PbSnO2S (space group I4mm) was studied in SevenNet-l3i5 (machine-learned potential), where its mean atomic volume equals 17.4 Å3/atom.
SnGe (space group P6₃/mmc) (P = 4.5 GPa) was studied in MACE-MPA-0 (machine-learned potential), where its mean atomic volume equals 23.2 Å3/atom.
Within DFT (PBE), Tl₃ClBr₂ (space group P6̄m2) is found to have a mean atomic volume of 37.2 Å3/atom.
Zr6CN3 (space group R3) was studied in PET-MAD-S 1.6 (machine-learned potential), where its mean atomic volume equals 14.7 Å3/atom.
fluorite-type SnO2 (space group Fm-3m) was studied in revPBE, where its mean atomic volume equals 11.8 Å3/atom. When SnO2 (P42/mnm) is measured, the volume is 11.91 Å³/atom (diffraction).
SrEuAl8 (space group Cmmm) (-1.5% biaxial strain in the (001) plane) was studied in PET-OMat-S (machine-learned potential), where its mean atomic volume equals 21.4 Å3/atom.
Within PET-OMAD-S (machine-learned potential), W₃Mo₅N₈ (space group P3̄m1) (-3% (0001) biaxial strain) is found to have a mean atomic volume of 9.5 Å3/atom.
Within DFT (PBEsol), Hf₃ZrO₈ (space group I4̄2m) (+3% [001] uniaxial strain) is found to have a mean atomic volume of 11.2 Å3/atom.
Within DFT (PBE), CoNiSi₄ (space group P4/mmm) is found to have a mean atomic volume of 13.0 Å3/atom.
Within AM05, L12 TiPt₃ (space group Pm3̄m) (-2.4% (001) biaxial strain) is found to have a mean atomic volume of 14.4 Å3/atom. As measured, unstrained TiPt3 (Pm-3m) has a volume of 14.80 Å³/atom (diffraction).
RuVCN (space group P6₃mc) was studied in DFT (PBEsol), where its mean atomic volume equals 9.3 Å3/atom.
Zn2BiNbN4 (space group Pm) (-0.75% biaxial strain in the (010) plane) was studied in DFT (PBEsol), where its mean atomic volume equals 13.0 Å3/atom.
Within PET-OMat-S (machine-learned potential), Ga2AlPAs2 (space group I-4m2) is found to have a mean atomic volume of 22.7 Å3/atom.
WC-type WN was studied in DFT (PBE), where its mean atomic volume equals 10.4 Å3/atom. Experimentally, it has a volume of 10.23 Å³/atom (diffraction).
Within r2SCAN meta-GGA, Ni₂Cu₂In₃Sn (space group Pmm2) is found to have a mean atomic volume of 16.8 Å3/atom.
CuAu-ordered Ga₂PAs was studied in GFN1-xTB (tight binding), where its mean atomic volume equals 23.2 Å3/atom.